DFT results

Formula, Symmetry, System, Method, Computed electronic band gap [eV], experimental value
(110)-oriented Pb₂SeTe surface, Pmc2₁, thickness t = 15.9 Å, DFT (PBEsol), 0.3, "bulk PbSe0.5Te0.5 (alloy, Fm-3m): band gap = 0.3 eV (300 K, optical gap)"
(010)-oriented m-ZrO₂ surface, -, thickness t = 10.4 Å, vdW-DF-cx, 2.3, "bulk ZrO2 (monoclinic, P21/c): band gap = 5.83 eV (direct)"
(010)-oriented δ-PbCsI₃ surface, -, thickness t = 7.1 Å, revPBE, 2.6, -
Pb3S2Se, P-3m1, -, DFT (PBE), 0.3, -